Calculated properties

formula & symmetry & case & functional & remark & result & experiment \\
\hline
YCuAs & P63/mmc & - & DFT-PBEsol & - & ρ$_0$ × λ (∥ c) 15.85 10⁻¹⁶ Ω m² & - \\
GaAl$_5$P$_5$As & Cm & under biaxial strain of +2% in the (001) plane & DFT-PBEsol & - & total energy per atom referenced to zero strain 8.847 meV/atom; ⟨σ$_∥$⟩ (tension positive) 3.343 GPa & - \\
Ta$_2$Al$_3$Sn & Fmmm & - & OFR2 & - & E$_{form}$ 0.02 eV/atom & - \\
ScNiZn$_4$ & P$\bar{6}$m2 & - & MACE-MPA-0 (machine-learned potential) & - & E$_{form}$ -0.30 eV/atom & - \\
Mg$_3$BN$_3$ (magnesium boron nitride) & P4/mmm & P4/mmm before relaxation & AFQMC & - & E$_{coh}$ 4.567 eV/atom & - \\
pyrochlore lutetium titanate & Fd$\bar{3}$m & at a pressure of 1.5 GPa & r2SCAN+D3(BJ)+SOC & - & volume per atom 11.2 Å³/atom & - \\
CsTlHfF$_6$ & P312 & - & vdW-DF3-opt2 & - & E$_{form}$ -3.32 eV/atom & - \\
Pd$_3$TeSe$_5$ & R3 & - & DFT-r2SCAN & without LO-TO splitting & ω$_{max}$(Γ) 220 1/cm & - \\
BiSbTe$_2$Br$_2$ & Pm & - & HSE06+D3 & - & lowest optical-branch frequency at the BZ center (negative for an imaginary mode) 46.79 1/cm & - \\
Ca$_2$Mg$_3$InZn$_4$ & C222 & - & DFT (LDA) & - & E$_{form}$ -0.22 eV/atom & - \\
B7N4P3 & I-4m2 & at 4.5 GPa & TASK & - & theoretical direct band gap 1.198 eV & - \\
Ag$_2$AlGaSSe$_3$ & P1 & - & DFT-HSE06 & - & volume per atom 24.1 Å³/atom & - \\
antifluorite magnesium germanide & - & - & DFT-HSE06 & - & volume per atom 21.6 Å³/atom & - \\
ScAs$_3$Se$_6$ & R3m & with the lattice vectors of ScSb$_3$Se$_6$ & r2SCAN0 & - & theoretical direct band gap 1.857 eV & - \\
AgInSb & Ima2 & - & DFT-PBEsol & - & aggregate compressional wave velocity V$_P$ 3.245 km s⁻¹; shear sound speed (polycrystalline) 1.278 km s⁻¹; θ$_D$ from the mean sound velocity 152.3 K & - \\
SrCdZn2In & Imm2 & - & AM05 & - & electronic density of states near the Fermi level (within about 0.2 eV) 0.453 states/eV per atom & - \\
CaMnBr$_5$Cl & P1 & - & rVV10 & - & volume per atom 29.1 Å³/atom & - \\
HfSn2GeO8 & Cmmm & - & WC & - & average electron effective mass 0.26 mₑ & - \\
MgInGaTe$_2$S$_2$ & P1 & - & DFT-PBEsol & - & reciprocal of the direction-averaged inverse hole effective mass 0.303 mₑ; Hill shear modulus 16.13 GPa; Hill Young's modulus E$_H$ 41.25 GPa; Poisson's ratio (Voigt–Reuss–Hill average) 0.278; aggregate compressional wave velocity V$_P$ 3.416 km s⁻¹ & - \\
Cs$_3$NaMoWO$_8$ & P3m1 & - & rSCAN & - & theoretical direct band gap 5.255 eV & - \\
Rb2KTlCl4 & P2/m & - & DFT-PBEsol & - & θ$_D$ from the mean sound velocity 162.6 K & - \\
MgRh$_3$B & Pm$\bar{3}$m & - & DFT-r2SCAN & - & room-temperature resistivity 21.0 μΩ-cm & - \\
Mg$_2$ZnCdPt$_2$O$_8$ & Imm2 & +1% strain along [010], no Poisson relaxation & DD-RSH-CAM & - & theoretical direct band gap 3.977 eV & - \\
rock-salt quicklime & - & shear strain of +1.8% between the [110] and [001] directions & DFT-PBEsol & without LO-TO splitting & ω$_{max}$(Γ) 274 1/cm & unstrained CaO (Fm-3m): highest zone-centre phonon = 295 cm⁻¹ (infrared dielectric response) \\
YTi$_3$ & Cmcm & - & DFT-PBEsol & without LO-TO splitting & ω$_{max}$(Γ) 234 1/cm & - \\
TiMn$_2$Ga & Fm$\bar{3}$m & with the lattice vectors of WMn$_2$Ga & DFT-PBEsol & - & theoretical energy gap 0.00 eV & - \\
IrNi$_7$ & Fm$\bar{3}$m & - & DFT-r2SCAN & - & electronic density of states near the Fermi level (within about 0.2 eV) 1.238 states/eV per atom; DOS spin polarization near E$_F$ -70.55 %; max. atomic spin moment m$_s$ 0.920 μB & - \\
InGa$_2$AlAs$_4$ & Pmm2 & under biaxial strain of +2.4% in the (100) plane & M08-HX & - & theoretical energy gap 3.31 eV & - \\
CsRb$_2$LuI$_6$ & R3 & - & DFT-HSE06 & - & theoretical energy gap 4.94 eV & - \\
GaAlB$_2$N$_4$ & R3m & - & DFT-PBEsol & - & lowest optical-branch frequency at the BZ center (negative for an imaginary mode) 120.7 1/cm; average ε$_∞$ 5.122; orientation-averaged phonon thermal conductivity at 300 K 29.27 W m-1 K-1; lattice thermal conductivity perpendicular to the c axis at 300 K 34.59 W m-1 K-1; average κ$_L$ at 300 K (isotopically pure) 30.24 W m-1 K-1; mean long-wavelength refractive index 2.263 & - \\
Al$_8$P$_7$As & F$\bar{4}$3m & - & DFT-HSE06 & - & theoretical energy gap 2.12 eV & - \\
Rb$_2$LiIrF$_6$ & Fm$\bar{3}$m & - & ωB97X & - & volume per atom 14.3 Å³/atom & - \\